Simulation summary

At the MACE-MPA-0 (machine-learned potential) level, the (001) surface of Y6CoCu5 (Immm) (14.4 Å film) shows a surface formation energy of 0.95 J m-2.
At the optB88-vdW level, substitutional Hf on the Mo site in dimolybdenum carbide (No. 162) (1 out of 18) shows an electronic DOS in a window of about ±0.4 eV centered on the Fermi energy of 0.623 states/eV per atom.
At the GGA-PBEsol level, a neutral W vacancy defect (site 2 of 3) in ordered Ta0.2Nb0.8W (No. 123) (40-atom simulation cell) shows an electronic DOS in a window of about ±0.4 eV centered on the Fermi energy of 0.747 states/eV per atom.
According to MACE-MPA-0 (machine-learned potential), Mn3FeB4 (No. 6) has a bulk modulus B0 of 219 GPa.
According to HSE, substitutional In on the Al site (next to 8 Al and 3 Mn) in rhombohedral Mn5Al8 (1 out of 16) has an electronic DOS in a window of about ±0.4 eV centered on the Fermi energy of 0.399 states/eV per atom, an electron spin polarization in an energy window around EF of -23.90 %, a M_tot per cell of 36.75 μ_B and a maximum atom-resolved spin moment of 3.996 μ_B.
At the r²SCAN level, Pt2Ag3 (No. 139) shows a volume per atom of 16.3 Å³ per atom.
According to GGA-PBEsol, substitutional Sb on the Se site (site 6 of 8) in a sheet of HfPt4S2Se8 (1 out of 16) (remark: doubtful: the cells may differ in a second way, such as a distortion that only some of them made, so their differences needn't come from the stated change) has a substitution energy of 0.49 eV.
According to r²SCAN, a (001)-oriented LaRh4Sn6 surface (No. 121) (4.8-Å-thick slab) has a surface formation energy of 1.07 J m-2.
At the r²SCAN level, Ti5In (No. 189) shows an electronic DOS in a window of about ±0.4 eV centered on the Fermi energy of 1.037 states/eV per atom.
At the WC level, a (001)-oriented Cu8Sn surface (No. 139) (5.6-Å-thick slab) shows an electronic DOS in a window of about ±0.2 eV centered on the Fermi energy of 0.356 states/eV per atom.
At the GGA-PBEsol level, a (110)-oriented Ta2Co2AlSb surface (No. 122) (10.2-Å-thick slab) shows a calculated band-gap energy of 0.00 eV.
According to HISS, the (110) surface of K2Pd2CoS4 (Fmmm) (5.3 Å film) has a maximum atom-resolved spin moment of 2.114 μ_B.
According to r²SCAN, a neutral O vacancy defect (site 4 of 4) in BaSr2Ti3O9 (No. 123) (30-atom cell, chemical potentials of the pure elements) (remark: doubtful: the cell's symmetry or starting geometry may have kept it from a lower structure) has an E_form of 5.84 eV.
According to DFT-LDA, substitutional Fe on the Ti site in ordered Zr0.5Ti0.5Te2 (No. 10) (1 out of 4) has an electronic DOS in a window of about ±0.4 eV centered on the Fermi energy of 0.569 states/eV per atom, an electron spin polarization in an energy window around EF of -7.44 %, a M_tot per cell of 2.83 μ_B and a maximum atom-resolved spin moment of 2.615 μ_B.
According to GGA-PBEsol, substitutional Cl on the C site (site 3 of 8) in 24R-silicon carbide (3.12% Cl substitution) (remark: doubtful) has a calculated largest eigenvalue gap in the neighborhood of the Fermi level of 0.676 eV. Experiment gives undoped SiC (24R, R3m) a band gap of 2.73 eV (indirect, exciton energy gap, free-exciton binding energy not added, low temperature, optical absorption and luminescence).
At the DFT-LDA level, the neutral H interstitial in In4NP2As (No. 25) (32-atom simulation cell) shows an electronic DOS in a window of about ±0.4 eV centered on the Fermi energy of 0.126 states/eV per atom.
According to r²SCAN+D3(BJ), substitutional Sb on the Te site in a sheet of Te2As2Se (1 out of 24) has a workfunction of 5.11 eV.
At the r²SCAN level, substitutional Sn on the Bi site (8-fold site) in Ba2ZnBi2 (No. 36) (1 out of 12) shows a substitution energy of 1.11 eV.
At the HSE level, neutral In on the Ir site (9-fold site) in Ir5In2Sn5 (No. 107) (36-atom cell, chemical potentials of the pure elements) (remark: doubtful: it includes the strain energy of another functional's geometry) shows an E_form of 2.32 eV.
According to HSE03, a (100)-oriented ordered Cd0.2Zn0.8O surface (No. 82) (7.3-Å-thick slab) has a conduction band minimum below the vacuum level of 4.61 eV.
At the r²SCAN+D3(BJ)-ATM+SOC level, a (001)-oriented PdHg surface (No. 198) (10.4-Å-thick slab) (remark: doubtful: it includes the strain energy of another functional's geometry) shows a surface formation energy of 1.01 J m-2.
According to GGA-PBEsol, the (0001) surface of VMo6 (R-3m) (6.3 Å film) has a calculated band-gap energy of 0.00 eV.
At the TASK level, a (010)-oriented SrHN surface (No. 62) (7.8-Å-thick slab) shows an ionization potential (IP) of 2.63 eV.
At the DFT-LDA level, Br substituting for O in rutile TiO2 (P42/mnm) (1 in 32) (remark: doubtful: the moment doesn't fit the electron count, so bands are partly filled on this k-mesh) shows a M_tot per cell of 0.663 μ_B and a maximum atom-resolved spin moment of 0.133 μ_B.
According to HSE, IrInO4 (No. 14) has an electronic DOS in a window of about ±0.4 eV centered on the Fermi energy of 0.124 states/eV per atom.
According to GGA-PBEsol, MnPdNi6 (No. 187) has a volume per atom of 11.3 Å³ per atom.
At the EAM (force field) level, TaAlCu4 (F-43m) shows a ν_VRH of 0.306, a polycrystalline longitudinal elastic wave velocity vl of 4.344 km s⁻¹, a polycrystalline transverse sound velocity of 2.295 km s⁻¹ and a Debye temperature from elastic constants of 320.3 K.
According to HSE, an ultrathin sheet of NbMoS3Se has a calculated largest eigenvalue gap in the neighborhood of the Fermi level of 1.196 eV.
According to GGA-PBEsol, HfTaMn2 (No. 123) has an electronic DOS in a window of about ±0.4 eV centered on the Fermi energy of 0.850 states/eV per atom, an electron spin polarization in an energy window around EF of -10.24 % and a maximum atom-resolved spin moment of 0.170 μ_B.
According to r²SCAN, Al substituting for Ge (site 2 of 6) in Ge3Si (C2/m) (8.33% Al) has a lattice parameter a of 26.22 Å, a unit-cell edge length b of 3.955 Å, a lattice parameter c of 6.869 Å, a doped-site bond distance d_avg, averaged over the 4 nearest neighbours of 2.474 Å and a relative change in mean atomic volume of 0.532 %.
At the WC level, PdCuIn4 (No. 97) shows an electronic DOS in a window of about ±0.4 eV centered on the Fermi energy of 0.399 states/eV per atom.
At the r²SCAN level, zinc diarsenide (No. 33) shows a ΔHf of -0.22 eV/atom. Experiment gives ZnAs2 (P21/c) a formation enthalpy of -73.61 kJ/mol (emf of a molten-salt cell).